Computed values

Mg$_{2}$STe (I-42d) by MACE-MPA-0 (machine-learned potential) -> atomic volume 28.4 Å^3/atom
BaMgO$_{2}$ (P3$_{1}$21) by rigid-ion Morse (force field) -> atomic volume 17.4 Å^3/atom
MnGa$_{12}$ (Im-3) by r2SCAN (remark: doubtful) -> atomic volume 17.0 Å^3/atom
Cs2LiInCl6 (Fm-3m), at 1 GPa by r2SCAN -> atomic volume 26.6 Å^3/atom [measured: Cs2LiInCl6 (R-3m) at ambient pressure: volume 28.02 Å³/atom (diffraction)]
PtZnAg2 (P-6m2) by SevenNet-0 (machine-learned potential) -> atomic volume 16.5 Å^3/atom
Rb$_{2}$Cd$_{2}$SSe$_{2}$ (C2/m) by optB88-vdW -> atomic volume 31.6 Å^3/atom
BiSbS2O2 (Cmcm) by MACE-MPA-0 (machine-learned potential) -> atomic volume 18.3 Å^3/atom
Sn$_{3}$TeSe$_{5}$ (R3), -0.75% (0001) biaxial strain by r²SCAN+rVV10+SOC -> atomic volume 27.3 Å^3/atom
In$_{2}$Cu (C2/c) by r2SCAN -> atomic volume 20.3 Å^3/atom
Si$_{2}$GeC (C2/m) by r2SCAN -> atomic volume 15.3 Å^3/atom
AlInSe$_{4}$ (C2/m) by rVV10 -> atomic volume 25.3 Å^3/atom
TiCrN (P4/nmm) by r²SCAN+rVV10 -> atomic volume 10.2 Å^3/atom